With r²SCAN+rVV10, we obtain for Cs3K2ThP3 (C2/m, #12) a volumetric mass density of 3.66 g/cm3, an energy relative to competing phases of 69 meV atom⁻¹ and an atomisation energy per atom of 2.99 eV/atom.
With DD-r²SCANH with spin-orbit coupling, we obtain for CsAg3S2 (P-3m1, #164) a calculated E_g of 3.50 eV.
Calculations on HgTl3Bi (I4mm, #107) with r²SCAN+rVV10 yield a heat of formation of -0.02 eV/atom.
Calculations on TlBiMo2O8 (Ima2, #46) with r2SCAN meta-GGA yield a calculated E_g of 2.74 eV.
Experimentally, DyOCl (P4/nmm) has a formation enthalpy of -986.2 kJ/mol (powder, average of published experimental values). With r²SCAN+rVV10, we obtain for dysprosium oxychloride (R-3m, #166) a heat of formation of -3.54 eV/atom.
Calculations on Pb2ZnTe3 (R3m, #160) with r2SCAN meta-GGA yield a volumetric mass density of 7.12 g/cm3, an energy relative to competing phases of 37 meV atom⁻¹ and an atomisation energy per atom of 2.81 eV/atom.
With r²SCAN+rVV10, we obtain for Cs2KSbBr6 (Fm-3m, #225) an average volume per atom of 39.6 Å^3/atom.
Calculations on SrSb3 (Pm-3m) with GGA-PBEsol yield an average volume per atom of 27.8 Å^3/atom.
With r2SCAN meta-GGA, we obtain for LiCuSbO4 (P2/m) (remark: the magnetic order is undecided) a maximum atomic magnetic moment μ_max of 0.67 μ_B, a magnetization of 0.14 T and an energy gain of the FM state over the most stable alternative spin configuration of 0.0 meV per magnetic atom.
As measured, TaNb (alloy, Im-3m) has an electron–phonon coupling constant of 0.708 (by McMillan's formula). With linear response in PBEsol, we obtain for ordered Ta0.5Nb0.5 (Pm-3m, #221) an electron-phonon coupling strength of 1.09.
With GGA-PBEsol, we obtain for Sc2Zn3Ge (R-3m, #166) a magnetic moment of 0.00 μB/atom.
With GGA-PBE, we obtain for Cu2ZrGa (Fm-3m) a volumetric mass density of 7.88 g/cm3, an energy relative to competing phases of 41 meV atom⁻¹, an atomisation energy per atom of 4.27 eV/atom and a total density of states (TDOS) at E_F of 0.31 per eV per atom.
When Ba(IO3)2 (C2/c) is measured, the density is 5.23 g/cm³ (293 K). Calculations on barium iodate (Cm, #8) with optB86b-vdW yield a volumetric mass density of 4.88 g/cm3 and an energy relative to competing phases of 50 meV atom⁻¹.
Calculations on H2SO4 (C2/c) with r²SCAN+D4 yield a volumetric mass density of 2.20 g/cm3 and an energy relative to competing phases of -32 meV atom⁻¹.
With r2SCAN meta-GGA, we obtain for AuInBi (F-43m, #216) an average volume per atom of 26.6 Å^3/atom.
Calculations on LiAuGe (F-43m, #216) with r2SCAN meta-GGA yield a magnetic moment of 0.00 μB/atom.
Calculations on iodine monochloride (Cmcm, #63) with rev-vdW-DF2 yield a magnetic moment of 0.00 μB/atom.
With r2SCAN meta-GGA, we obtain for Pd5H4 (I4/m) a volumetric mass density of 10.49 g/cm3, an energy relative to competing phases of 29 meV atom⁻¹, an atomisation energy per atom of 3.38 eV/atom and a total density of states (TDOS) at E_F of 0.24 per eV per atom.
Calculations on Ba3NbCuAs4 (P21/m, #11) with HSE06 hybrid DFT yield a calculated E_g of 0.99 eV.
Calculations on ε-titanium monoxide with r2SCAN meta-GGA yield an rms electron velocity at the Fermi level of 4.04 10⁵ m/s.
With r²SCAN+rVV10, we obtain for CoHf2Te2 (P63/mmc, #194) a signed spin polarisation of the current (majority +, minority −) of -1 %, an rms electron velocity at the Fermi level of 3.07 10⁵ m/s, a smallest unscreened plasma frequency for any polarisation direction of 1.86 eV, a resistivity–MFP product of 29.3 10⁻¹⁶ Ω m², a resistivity times electron mean free path along the axis where the product is smallest of 24.2 10⁻¹⁶ Ω m² and a product of bulk resistivity and mean free path along the least favourable axis of 51.0 10⁻¹⁶ Ω m².
Calculations on Zn4P2Se (I-4m2) (temperature: 300, doping: 18) with r²SCAN's bands with HSE06's correction to the gap (with spin-orbit coupling) yield a calculated band gap (+) or band overlap (−) with spin–orbit coupling of 1.18 eV.
Calculations on Hf3Ni2Ge3 (Cmcm, #63) with r²SCAN+rVV10 yield a calculated E_g of 0.00 eV.
With r2SCAN meta-GGA, we obtain for rock-salt barium telluride an electron density-of-states effective mass of 0.981 m_e, a minimum directional electron effective mass of 0.392 m_e, an effective electron mass m_n* in the direction of largest mass of 0.392 m_e, an energy of the next band above the CBM at the same k-point, relative to the CBM of 2.99 eV, a valence-band DOS effective mass of 1.643 m_e and a m_h* along the lightest direction of 0.661 m_e.